DFT results

According to PBEsol, CsRbK2Sr4Bi4 (I4mm, #107) ((001)-plane biaxial strain: -1.6%) has an onset of strong absorption (10 per μm) of 1.730 eV, a reflectance at 589 nm of 36.49 %, a refractive index at 589 nm of 3.763, an extinction coefficient at 589 nm of 1.008, a refractive index at 193 nm of 0.767 and an extinction coefficient at 193 nm of 1.180.

At the evGW0@r²SCAN level, CsRbO8BrCl (R3m) shows an onset of strong absorption (10 per μm) of 10.18 eV, a reflectance at 589 nm of 3.791 %, a refractive index at 589 nm of 1.484, an extinction coefficient at 589 nm of 0.000, a refractive index at 193 nm of 1.555 and an extinction coefficient at 193 nm of 0.000.

According to mBEEF, Sr3MoO6 (C2/m, #12) has an onset of strong absorption (10 per μm) of 3.321 eV, a reflectance at 589 nm of 15.31 %, a refractive index at 589 nm of 2.286, an extinction coefficient at 589 nm of 0.000, a refractive index at 193 nm of 1.918 and an extinction coefficient at 193 nm of 0.072.

At the PBEsol level, MgGa2Te4 (Aem2, #39) shows an onset of strong absorption (10 per μm) of 1.796 eV, a reflectance at 589 nm of 39.19 %, a refractive index at 589 nm of 4.070, an extinction coefficient at 589 nm of 1.034, a refractive index at 193 nm of 1.269 and an extinction coefficient at 193 nm of 2.283.

At the HSE12 level, Zn5HgSe3Te3 (P3m1, #156) shows an onset of strong absorption (10 per μm) of 3.399 eV, a reflectance at 589 nm of 22.67 %, a refractive index at 589 nm of 2.802, an extinction coefficient at 589 nm of 0.193, a refractive index at 193 nm of 2.412 and an extinction coefficient at 193 nm of 1.972.

At the PBEsol level, KInC2O6 (R-3, #148) shows an onset of strong absorption (10 per μm) of 4.565 eV, a reflectance at 589 nm of 7.613 %, a refractive index at 589 nm of 1.762, an extinction coefficient at 589 nm of 0.000, a refractive index at 193 nm of 2.175 and an extinction coefficient at 193 nm of 0.484.

At the PBEsol level, MgIn2HfN4 (P2/m, #10) shows an onset of strong absorption (10 per μm) of 2.724 eV, a reflectance at 589 nm of 29.44 %, an extinction coefficient at 589 nm of 0.051 and a refractive index at 193 nm of 2.353.

At the DD-RSH-CAM level, magnesium acetylide (P42/mnm, #136) ((001)-plane biaxial strain: +0.8%) shows an onset of strong absorption (10 per μm) of 6.497 eV, a reflectance at 589 nm of 10.54 %, a refractive index at 589 nm of 1.961, an extinction coefficient at 589 nm of 0.000, a refractive index at 193 nm of 2.757 and an extinction coefficient at 193 nm of 0.145.

At the EV93 level, Pb3MoO6 (C2/m, #12) shows an onset of strong absorption (10 per μm) of 2.252 eV, a reflectance at 589 nm of 31.04 %, a refractive index at 589 nm of 3.505, an extinction coefficient at 589 nm of 0.192, a refractive index at 193 nm of 1.968 and an extinction coefficient at 193 nm of 1.232.

At the SCAN level, YScO3 (Pnma) (+1.5% uniaxial strain along [100]) shows an onset of strong absorption (10 per μm) of 5.377 eV, a reflectance at 589 nm of 12.96 %, a refractive index at 589 nm of 2.125, an extinction coefficient at 589 nm of 0.000, a refractive index at 193 nm of 2.829 and an extinction coefficient at 193 nm of 0.989.

According to HSE06+D3(BJ), As2SSe2 (C2/m, #12) (under 1 GPa pressure) (remark: doubtful) has an onset of strong absorption (10 per μm) of 1.518 eV.

At the r2SCAN level, Ag6Si2O7 (P2/c) (+1.5% uniaxial strain along [010]) shows an onset of strong absorption (10 per μm) of 2.196 eV, a reflectance at 589 nm of 19.00 %, a refractive index at 589 nm of 2.463, an extinction coefficient at 589 nm of 0.414, a refractive index at 193 nm of 1.883 and an extinction coefficient at 193 nm of 0.937.

According to HSE12, TaCoSi (F-43m) has an onset of strong absorption (10 per μm) of 2.627 eV, a reflectance at 589 nm of 41.93 %, a refractive index at 589 nm of 4.675, an extinction coefficient at 589 nm of 0.000, a refractive index at 193 nm of 2.149 and an extinction coefficient at 193 nm of 2.682.

At the HSE06 level, zinc-blende MgSe (F-43m) (+1.5% biaxial strain in the (001) plane) shows an onset of strong absorption (10 per μm) of 4.774 eV, a reflectance at 589 nm of 13.09 %, a refractive index at 589 nm of 2.134, an extinction coefficient at 589 nm of 0.000, a refractive index at 193 nm of 2.909 and an extinction coefficient at 193 nm of 1.706. Measurements on unstrained MgSe (phase not stated) find a refractive index of 2.48 (at 589 nm).

At the r2SCAN level, Sc3SbIn2F14 (Imm2, #44) shows an onset of strong absorption (10 per μm) of 4.564 eV, a reflectance at 589 nm of 8.168 %, a refractive index at 589 nm of 1.800, an extinction coefficient at 589 nm of 0.000, a refractive index at 193 nm of 1.567 and an extinction coefficient at 193 nm of 0.726.

According to PBEsol, ScInC3N6 (Cm, #8) (fixed YScC3N6 cell) has an onset of strong absorption (10 per μm) of 2.534 eV, a reflectance at 589 nm of 22.14 %, a refractive index at 589 nm of 2.763, an extinction coefficient at 589 nm of 0.188, a refractive index at 193 nm of 1.876 and an extinction coefficient at 193 nm of 1.203.

At the HSE06 level, corundum-type gallium(III) oxide (under +2.25% shear between [11-20] and [1-100]) shows an onset of strong absorption (10 per μm) of 5.623 eV, a reflectance at 589 nm of 9.737 %, a refractive index at 589 nm of 1.907, an extinction coefficient at 589 nm of 0.000, a refractive index at 193 nm of 2.167 and an extinction coefficient at 193 nm of 0.245. In the lab, Ga2O3 (R-3c) shows a refractive index of 2.01 (film, 269 nm, at 633 nm, spectroscopic ellipsometry).

According to HSE06, Tl2SnSeTe (P21/m) (remark: doubtful) has an onset of strong absorption (10 per μm) of 1.391 eV.

According to HLE16, Cu2CoI4 (Fmm2) (+2.25% biaxial strain in the (001) plane) has an onset of strong absorption (10 per μm) of 1.197 eV, a reflectance at 589 nm of 12.01 %, a refractive index at 589 nm of 1.786, an extinction coefficient at 589 nm of 0.598, a refractive index at 193 nm of 2.173 and an extinction coefficient at 193 nm of 0.686.

At the LAK level, LiCa2AgCl6 (R3, #146) (under 0.5 GPa pressure) shows an onset of strong absorption (10 per μm) of 5.847 eV, a reflectance at 589 nm of 7.747 %, a refractive index at 589 nm of 1.771, an extinction coefficient at 589 nm of 0.000, a refractive index at 193 nm of 2.136 and an extinction coefficient at 193 nm of 0.315.

At the PBEsol level, RbKCdO2 (I4mm) (-3% biaxial strain in the (001) plane) shows an onset of strong absorption (10 per μm) of 2.903 eV, a reflectance at 589 nm of 14.20 %, a refractive index at 589 nm of 2.209, an extinction coefficient at 589 nm of 0.016, a refractive index at 193 nm of 1.357 and an extinction coefficient at 193 nm of 0.613.

At the B3PW91 level, GeAsS3 (C2/m, #12) shows an onset of strong absorption (10 per μm) of 3.097 eV, a reflectance at 589 nm of 26.99 %, a refractive index at 589 nm of 3.163, a refractive index at 193 nm of 1.832 and an extinction coefficient at 193 nm of 2.098. In the lab, GeAsS3 (amorphous) shows a refractive index of 2.393 (film, at 632.8 nm, before light exposure).

At the HSE06 level, MgZnC (P42/mmc) shows an onset of strong absorption (10 per μm) of 2.524 eV, a reflectance at 589 nm of 27.88 %, a refractive index at 589 nm of 3.218, an extinction coefficient at 589 nm of 0.238, a refractive index at 193 nm of 2.292 and an extinction coefficient at 193 nm of 2.315.

According to HSE06, PbCu3InS4 (Ama2, #40) has an onset of strong absorption (10 per μm) of 2.499 eV, a reflectance at 589 nm of 30.30 %, a refractive index at 589 nm of 3.446, an extinction coefficient at 589 nm of 0.110, a refractive index at 193 nm of 2.449 and an extinction coefficient at 193 nm of 1.875.